Computed values

PET-OMat-S (machine-learned potential) run on Mo2NbTa (space group Fm-3m) finished: formation energy = -0.14 eV/atom
PET-OMAD-S (machine-learned potential) run on Y2C (space group R-3m) finished: atomic volume = 22.2 Å^3/atom; vs measured: volume 22.71 Å³/atom (diffraction)
DFT (LDA) run on galena (PbS), +3.6% biaxial strain parallel to (001) finished: elastic strain energy = 29.62 meV/atom, mean biaxial stress (tension positive) = 4.973 GPa
hybrid DFT (HSE06) run on CsCl (space group F-43m) finished: calculated direct gap Eg,dir = 5.845 eV; vs measured: CsCl (Pm-3m): band gap 8.3 eV
DFT-PBEsol run on LiLaGe (space group P6_3mc) (remark: doubtful) finished: electronic density of states near the Fermi level (within about 0.2 eV) = 0.127 states/eV per atom
DFT (r2SCAN) run on fluorite-type CoSi2 (space group Fm-3m) finished: lowest Γ-point phonon frequency excluding acoustic modes (imaginary reported as negative) = 339.3 cm-1, electron-phonon coupling constant λ = 0.386, mean free path le of conduction electrons at 300 K = 11.10 nm
GW (G₀W₀@PBE) run on ScLiS2 (space group R-3m) finished: calculated direct gap Eg,dir = 4.206 eV
PET-OMAD-S (machine-learned potential) run on rock-salt LaS (space group Fm-3m) finished: atomic volume = 24.7 Å^3/atom; vs measured: volume 24.24 Å³/atom (diffraction)
PET-OMAD-S (machine-learned potential) run on AlH3 (space group R-3c) finished: bulk modulus B = 34 GPa; vs measured: bulk modulus 45.3 GPa (powder, synchrotron X-ray diffraction in a diamond anvil cell to about 50 GPa)
PET-OMAD-S (machine-learned potential) run on Co4ScHfSi4 (space group Cmmm) finished: isotropic aggregate VS = 3.696 km/s, θD^el = 519.1 K
DFT-PBEsol run on Nb2HfN3 (space group I4/mmm) finished: formation energy = -1.49 eV/atom
DFT (LDA) run on AlB2N2P (space group I-4m2) finished: formation energy = -0.82 eV/atom